When a 2D slab of monoclinic ordered Sn<sub>0.5</sub>Ge<sub>0.5</sub>Bi<sub>2</sub>Te<sub>4</sub> [Cm] (1 layer) is calculated with r²SCAN+D3(BJ) (remark: doubtful), the VBM depth below vacuum is 5.25 eV.
We ran WC on the (10-10) face of wurtzite MgTe (8.0 Å film) and found that its EA is 3.44 eV.
We ran r2SCAN meta-GGA on the neutral As vacancy in orthorhombic K<sub>2</sub>GeAs<sub>2</sub> [Ibam] (30-atom cell) and found that its total spin magnetic moment of the cell is 1 μB and its max. atomic spin moment m<sub>s</sub> is 0.083 μB.
When the (001) face of rock-salt SrS [Fm-3m] (12.1 Å film) is calculated with DFT (PBE), the surface energy γ is 0.38 J m-2.
We ran DFT (PBEsol) on the (10-10) face of hexagonal HfSi [P6<sub>3</sub>/mmc] (12.9 Å film) (remark: doubtful: it includes the strain energy of another functional's geometry) and found that its surface energy γ is 1.50 J m-2.
When orthorhombic In<sub>8</sub>AuPd [C222] is calculated with DFT (PBE), the volume per atom is 25.2 Å3/atom.
We ran r2SCAN meta-GGA on tetragonal SnRuBa<sub>2</sub>O<sub>6</sub> [P4/mmm] (remark: doubtful) and found that its max. atomic spin moment m<sub>s</sub> is 1.123 μB.
When the (10-10) face of hexagonal FeBC [P6<sub>3</sub>mc] (4.7 Å film) is calculated with DFT (PBE), the avg. NN distance r<sub>NN</sub> is 1.686 angstrom, the slab thickness between the outermost nuclei is 3.124 angstrom and the minimum interatomic distance is 1.461 angstrom.
We ran DFT-LDA on the (010) face of orthorhombic CoTiSi [Pnma] (5.5 Å film) and found that its WF is 4.62 eV.
Measurements on Mg0.25Zn0.75Te (alloy, F-43m) find a band gap of 2.4 eV (UV-vis-NIR transmittance). We ran DFT (PBE) on cubic ordered Mg<sub>0.25</sub>Zn<sub>0.75</sub>Te [P-43m] and found that its calculated band gap is 1.24 eV.
When orthorhombic ordered Al<sub>0.5</sub>In<sub>0.5</sub>P<sub>0.5</sub>As<sub>0.25</sub>Sb<sub>0.25</sub> [Pmm2] is calculated with HSE03, the calculated band gap is 1.27 eV.
We ran DFT-LDA on a sheet of ReAg2Cl6 [R-3] (2 layers) and found that its EA is 5.89 eV.
In the lab, bulk Ga2O3 (α, corundum, R-3c) shows a band gap of 5.1 eV. We ran HSE06@PBE on the (0001) surface of alpha-Ga2O3 [R-3c] (4.5 Å film) and found that its calculated band gap is 4.01 eV.
When triclinic ordered MgSi<sub>0.25</sub>Ge<sub>0.75</sub>N<sub>2</sub> [P1] is calculated with DFT-LDA (remark: doubtful), the hole effective mass (harmonic mean over directions) is 1.753 m₀.
When an In atom occupying a Si lattice site (site 2 of 2) in monoclinic ordered Ge<sub>1.5</sub>Si<sub>1.5</sub>N<sub>4</sub> [C2] (1 in 6) is calculated with r2SCAN meta-GGA, the total spin magnetic moment of the cell is 1 μB and the max. atomic spin moment m<sub>s</sub> is 0.458 μB.
We ran WC on hexagonal CoMn [P-6m2] and found that its electronic density of states near the Fermi level (within about 0.2 eV) is 1.283 states/eV per atom and its ⟨v<sub>F</sub>⟩ is 3.206 10⁵ m/s.
Experiment gives InPt3 (Pm-3m) a = 3.988 Å (diffraction). When L12 InPt<sub>3</sub> [Pm-3m] is calculated with DFT (PBEsol), the a is 3.988 angstrom.
We ran DFT (PBEsol) on the neutral Sn vacancy (site 1 of 2) in orthorhombic ordered Sn<sub>0.75</sub>Ge<sub>0.25</sub>O<sub>2</sub> [Cmmm] (24-atom cell) (remark: doubtful) and found that its total spin magnetic moment of the cell is 3.969 μB.
When a neutral Zn vacancy (site 2 of 3) in Mg3Zn3Se5O [R3] (24-atom cell) is calculated with PBE+D3, the calculated ε(lowest unoccupied) − ε(highest occupied) is 0.000 eV.
We ran DFT (PBEsol) on the neutral Pd vacancy in rhombohedral AuPd [R-3m] (under +0.75% of biaxial strain in the (0001) plane ({111} on the underlying cubic axes), 32-atom cell) and found that its average outward movement of the atoms coordinating the defect site is -0.027 angstrom and its largest host-atom relaxation distance is 0.050 angstrom.
When the (010) face of orthorhombic LiBC<sub>5</sub> [Amm2] (15.3 Å film) is calculated with DFT (PBE), the electronic density of states near the Fermi level (within about 0.2 eV) is 0.014 states/eV per atom.
When a neutral Ta vacancy in TaMoS4 [P-6m2] (under +1% of biaxial strain in the (0001) plane, 24-atom cell, from the pure elements) is calculated with r²SCAN+rVV10 (remark: doubtful: it includes the strain energy of another functional's geometry), the formation enthalpy is 5.73 eV.
We ran RPBE on the (0001) face of dhcp Cu (6.2 Å film) (remark: doubtful) and found that its electronic density of states near the Fermi level (within about 0.2 eV) is 0.347 states/eV per atom.
We ran DFT (PBEsol) on the (100) surface of AgCu2Sn [Pmn21] (8.9 Å film) and found that its calculated band gap is 0.00 eV.
We ran DFT (PBE) on HfPtSi [Pnma] (remark: doubtful: it includes the strain energy of another functional's geometry) and found that its formation energy from the elements is -1.07 eV atom⁻¹.
Experiment gives ScN (Fm-3m) a = 4.505 Å (NaCl type). We ran DFT-LDA on cubic ScN [Fm-3m] and found that its a is 4.436 angstrom.
We ran r2SCAN meta-GGA on cubic AuW [Pm-3m] and found that its avg. NN distance r<sub>NN</sub> is 2.783 angstrom, its mean separation ⟨d⟩ between gold and its 8 closest neighbors is 2.783 angstrom and its mean separation ⟨d⟩ between tungsten and its 8 closest neighbors is 2.783 angstrom.
When the (11-20) face of rhombohedral ordered Sn<sub>0.25</sub>Si<sub>0.75</sub> [R3m] (8.1 Å film, hydrogen-capped) is calculated with HSE06 hybrid DFT, the VBM depth below vacuum is 5.07 eV.
We ran PBE+D3(BJ) on monoclinic SnTiS<sub>4</sub> [P2/m] and found that its volume per atom is 20.4 Å3/atom.
When an Al atom occupying a Si lattice site (site 2 of 7) in triclinic ordered Sn<sub>0.0625</sub>Si<sub>0.4375</sub>Ge<sub>0.5</sub> [P1] (1 in 14) is calculated with DFT (PBE), the a is 3.988 angstrom, the lattice constant b is 6.958 angstrom, the unit-cell parameter c is 14.01 angstrom, the average bond length at the dopant site (4 nearest neighbors) is 2.477 angstrom and the relative variation of the volume per atom is 0.591 %.
We ran r2SCAN meta-GGA on LiSc2Pt [Fm-3m] and found that its a is 6.587 angstrom, its density is 6.784 g/cm3, its avg. NN distance r<sub>NN</sub> is 2.852 angstrom and its minimum interatomic distance is 2.852 angstrom.
When a Ge atom occupying a Ga lattice site in rhombohedral ordered Sc<sub>0.75</sub>Ga<sub>0.25</sub>N [R-3m] (1 in 4) is calculated with DFT (PBE), the substitutional energy is 0.98 eV.